1. Ba3Pt7B2 [C2/m], C substituting for B, 1 in 6: r2SCAN+SOC (remark: doubtful: it includes the strain energy of another functional's geometry) substitution energy 1.76 eV
2. Sr2GeO4 [Fddd], In substituting for Ge, 1 in 4: LDA M_tot per cell 0.997 μB, maximum site-projected spin moment 0.136 μB
3. RbYTl2Cl6 [R3], point defect v_Cl^{0} (site 2 of 2), supercell size: 30 atoms: r2SCAN M_tot per cell 1 μB, maximum site-projected spin moment 0.207 μB
4. In3BiSe [P21/m], (010) facet, 8.9 Å thick layer: HSE06 E_vac − E_CBM 4.00 eV
5. Y2Al [Pnma], (010) facet, 5.1 Å thick layer: PBEsol E_vac − E_F 3.14 eV
6. Cd4MnS4Se [I-4]: PBEsol formation enthalpy -0.59 eV/atom
7. ordered Sc2Te0.25Se0.75 [Amm2]: r2SCAN+SOC mean density of states in a window of roughly ±0.4 eV centred on E_F 0.764 states/eV per atom
8. dittmarite-type KH2MnPO5, (100) facet, 5.7 Å thick layer: r2SCAN (remark: not the ground state) surface energy per unit area 0.50 J/m2
9. ordered Sn0.4Ge0.6Se0.8Te0.2 [Cm]: LDA calculated bandgap energy 0.18 eV
10. LaScRhSi2 [I-4m2], (100) facet, 8.3 Å thick layer: TASK E_vac − E_F 3.00 eV
11. CaMgGa2 [P4/mmm]: r2SCAN+rVV10+SOC mean density of states in a window of roughly ±0.4 eV centred on E_F 0.298 states/eV per atom
12. ordered In0.4Al0.6P0.2As0.8 [Cm], (010) facet, 8.2 Å thick layer: r2SCAN surface energy per unit area 0.74 J/m2
13. SrPdIn [P-62m], (10-10) facet, 13.0 Å thick layer: PBEsol E_vac − E_F 2.63 eV
14. ZrRuI6 [P31m], point defect Sc_Zr, 1/6 substitution: r2SCAN+rVV10 M_tot per cell 1 μB, maximum site-projected spin moment 0.260 μB
15. Sc2Pt3Al [R-3m], point defect O_i^{0}, 24-atom supercell, elemental reference states: LDA (remark: doubtful: it includes the strain energy of another functional's geometry) formation enthalpy -3.74 eV
16. Sc2V3O8 [C2/m]: HSE06 (remark: doubtful) calculated bandgap energy 1.83 eV
17. 1T-HfSe2: PET-MAD-S 1.6+D3(BJ) (machine-learned potential) mean atomic volume 25.1 Å³ per atom
18. A15 V3Pd [Pm-3n], point defect Mn_V, 1/24 substitution: r2SCAN (remark: doubtful) cell length a 4.795 Å, mean dopant–neighbour distance over the 14 closest atoms 2.791 Å, volumetric strain based on volume per atom 0.883 %
19. GaSF, sheet: HISS calculated widest DOS gap near the Fermi level E_F 5.649 eV, calculated E_gap (HOMO-LUMO) 5.649 eV
20. ordered In0.5Al0.5P0.5Sb0.5 [P3m1], (11-20) facet, 6.3 Å thick layer: HISS calculated smallest valence-to-conduction band gap at the same k-point 1.401 eV
21. ZnCd5Se3TeS2 [Pm]: Stillinger-Weber (force field) polycrystalline shear wave velocity 2.397 km s⁻¹, Debye characteristic temperature from elastic data 265.4 K
22. FeCoNi2 [P-3m1], (11-20) facet, 7.4 Å thick layer: r2SCAN+rVV10 magnetization M 1.60 μB per atom
23. K7NbAs4 [Pmn21], point defect v_K^{0} (9-fold site), supercell size: 24 atoms: r2SCAN calculated widest DOS gap near the Fermi level E_F 1.347 eV, calculated E_gap (HOMO-LUMO) 0.000 eV; vs expt.: undoped K7NbAs4 (Pmn21): band gap = 1.8 eV
24. AmOCl [P4/nmm], (101) surface, 10.2 Å film: HSE06 magnetization M 2.00 μB per atom
25. α-PbO2-type MgF2, point defect Ag_Mg, 1/8 substitution: optPBE-vdW (remark: doubtful: it includes the strain energy of another functional's geometry) substitution energy 8.25 eV
26. SrMg2Cu2Sn2 [R-3m], (11-20) facet, 11.2 Å thick layer: r2SCAN surface energy per unit area 0.86 J/m2
27. SrCuGaSi2 [I-4m2], (100) facet, 8.5 Å thick layer: PBEsol calculated bandgap energy 0.00 eV
28. Ba4PdCuZn2 [P-6m2], point defect Au_Pd, 1/4 substitution: r2SCAN cell length a 4.551 Å, cell parameter along the c axis 17.13 Å, mean dopant–neighbour distance over the 3 closest atoms 2.687 Å, volumetric strain based on volume per atom 0.353 %
29. 4Ha-TaSe2, isolated sheet, 3 layers thick: rVV10 mean density of states in a window of roughly ±0.2 eV centred on E_F 0.846 states/eV per atom
30. W2N3 [Cm], neutral W interstitial, 30-atom cell, W-rich: PBEsol formation enthalpy 1.63 eV
31. Pd6Au5Al [Immm], point defect v_Pd^{0} (next to 1 Al, 7 Au and 5 Pd), supercell size: 24 atoms: PBEsol (remark: doubtful: it relaxed to a cell whose proportions differ from the given one's by over 8%) mean density of states in a window of roughly ±0.4 eV centred on E_F 0.468 states/eV per atom
32. ZrNbV4 [F-43m], point defect Ti_Zr, 1/4 substitution: LDA mean density of states in a window of roughly ±0.4 eV centred on E_F 1.552 states/eV per atom